Crystal & Space group & System & Method & Result & observed \\
\hline
WC-type HfS & - & - & r²SCAN & tensile strain at the peak stress 36 %; ideal tensile strength along c 50.2 GPa & - \\
pyrochlore V2Dy2O7 & - & - & r²SCAN & shear modulus 97 GPa; Young's modulus 254 GPa & - \\
CoC6H2O4N2·4H2O & C2/c & - & HSE & theoretical band gap 3.4 eV & - \\
AlFe8Nb3 & P3m1 & - & r²SCAN & density 7.73 g/cm³; energy above competing phases 7 meV/atom; cohesive energy 5.12 eV/atom; states at Fermi level 0.56 per eV per atom & - \\
berlinite (AlPO4) & P3121 & - & r²SCAN & energy of formation -2.9 eV/atom & formation enthalpy -1734 kJ/mol (hexagonal, 298.15 K) \\
TiZr3O & Pm-3m & - & r²SCAN & density 6.25 g/cm³; energy above competing phases 77 meV/atom; cohesive energy 6.08 eV/atom; states at Fermi level 0.80 per eV per atom & - \\
D024 TiPd3 & P63/mmc & - & r²SCAN & shear modulus 89 GPa; Young's modulus 232 GPa & - \\
MoN & P63/mmc & - & r²SCAN & bulk modulus 372 GPa & MoN (hexagonal delta, P63mc): bulk modulus 335 GPa (powder, synchrotron XRD in diamond-anvil cell) \\
Ge4Te3Se & P2/c & - & r²SCAN+rVV10 & net moment 0.0 μB/atom & - \\
ZnHgSi2P4 & I-4 & - & HSE & theoretical band gap 2.2 eV & - \\
MgNi2Si2 & I4/mmm & (105) surface, no spin & r²SCAN & work function 4.2 eV & - \\
CrMgBaF7(100) & P21/c & - & r²SCAN+U & surface energy 0.6 J/m2 & - \\